DFT results

ZnCu2GeS4 [Ama2], biaxially strained by +0.75% in the (100) plane
functional: DFT-r2SCAN
lattice parameter a: 7.655 angstrom
cell parameter along the b axis: 7.532 angstrom
unit-cell edge length c: 10.54 angstrom
mass density: 4.298 g/cm^3
average nearest-neighbor distance ⟨d_NN⟩: 2.261 angstrom
d_min(S–first shell): 2.221 angstrom
expt.: unstrained ZnCu2GeS4 (tetragonal): density = 4.3561 g/cm³ (calculated from X-ray cell)

Hg2GeTe4 [I-42m]
functional: DFT-HSE06
lattice parameter a: 6.494 angstrom
unit-cell edge length c: 11.69 angstrom
mass density: 6.628 g/cm^3
average nearest-neighbor distance ⟨d_NN⟩: 2.667 angstrom

SnIn3Sc3Se8 [R-3m], at 2 GPa
functional: DFT-r2SCAN
lattice parameter a: 7.799 angstrom
unit-cell edge length c: 21.88 angstrom
mass density: 5.317 g/cm^3
average nearest-neighbor distance ⟨d_NN⟩: 2.783 angstrom
d_min(In–first shell): 3.095 angstrom
maximum first-shell In–neighbour separation r_max: 3.115 angstrom

Hg2SO4 [P2/c], biaxially strained by +1.2% in the (001) plane
functional: r2SCAN+D3(BJ)
lattice parameter a: 6.411 angstrom
cell parameter along the b axis: 4.446 angstrom
unit-cell edge length c: 8.234 angstrom
mass density: 7.039 g/cm^3
average nearest-neighbor distance ⟨d_NN⟩: 1.693 angstrom
d_min(Hg–first shell): 2.230 angstrom
expt.: Hg2SO4 (P2/c): a = 6.28, b = 4.427, c = 8.367 Å (X-ray diffraction, on the paper's own axes)

MgZn2InGaO6 [Pm], +1.5% biaxial strain in the (001) plane
functional: DFT-r2SCAN
lattice parameter a: 5.825 angstrom
cell parameter along the b axis: 3.356 angstrom
unit-cell edge length c: 13.74 angstrom
mass density: 5.438 g/cm^3
average nearest-neighbor distance ⟨d_NN⟩: 1.974 angstrom
d_min(In–first shell): 2.021 angstrom

ordered Ba0.5Sr0.5ZnSn [P-3m1], biaxially strained by -1.6% in the (0001) plane
functional: DFT-r2SCAN
lattice parameter a: 4.581 angstrom
unit-cell edge length c: 9.696 angstrom
mass density: 5.590 g/cm^3
average nearest-neighbor distance ⟨d_NN⟩: 2.953 angstrom
d_min(Zn–first shell): 2.645 angstrom
maximum first-shell Zn–neighbour separation r_max: 2.645 angstrom

YOI [R-3m], biaxially strained by +1.2% in the (0001) plane
functional: r2SCAN+D3(BJ)
lattice parameter a: 3.950 angstrom
unit-cell edge length c: 31.81 angstrom
mass density: 5.372 g/cm^3
average nearest-neighbor distance ⟨d_NN⟩: 2.531 angstrom
d_min(I–first shell): 3.135 angstrom
maximum first-shell I–neighbour separation r_max: 3.135 angstrom

NbPbNO2 [P4/mmm], at 6 GPa
functional: DFT-r2SCAN
lattice parameter a: 3.988 angstrom
unit-cell edge length c: 4.094 angstrom
mass density: 8.829 g/cm^3
average nearest-neighbor distance ⟨d_NN⟩: 2.170 angstrom
d_min(N–first shell): 2.047 angstrom
maximum first-shell N–neighbour separation r_max: 2.047 angstrom

Y4P3Bi [Pm-3m], at 2 GPa
functional: DFT-r2SCAN
lattice parameter a: 5.811 angstrom
mass density: 5.564 g/cm^3
average nearest-neighbor distance ⟨d_NN⟩: 2.905 angstrom
d_min(Bi–first shell): 2.905 angstrom
maximum first-shell Bi–neighbour separation r_max: 2.905 angstrom
relative volume variation: -2.389 %

In7Pb5 [Pmm2], +0.75% biaxial strain in the (001) plane
functional: DFT-r2SCAN
lattice parameter a: 3.366 angstrom
cell parameter along the b axis: 10.56 angstrom
unit-cell edge length c: 9.713 angstrom
mass density: 8.852 g/cm^3
average nearest-neighbor distance ⟨d_NN⟩: 3.352 angstrom
d_min(In–first shell): 3.324 angstrom

ordered Hf0.5Ti1.5Sn [P-3m1]
functional: DFT-r2SCAN
lattice parameter a: 4.825 angstrom
unit-cell edge length c: 11.38 angstrom
mass density: 8.096 g/cm^3
average nearest-neighbor distance ⟨d_NN⟩: 2.797 angstrom

C20H16Cl4Cu4N4 [P-1]
functional: r2SCAN+D3(BJ)
remark: doubtful: two programs disagree under rVV10
lattice parameter a: 7.188 angstrom
expt.: a = 7.425, b = 9.423, c = 9.496 Å (293 K, X-ray diffraction, on the paper's own axes)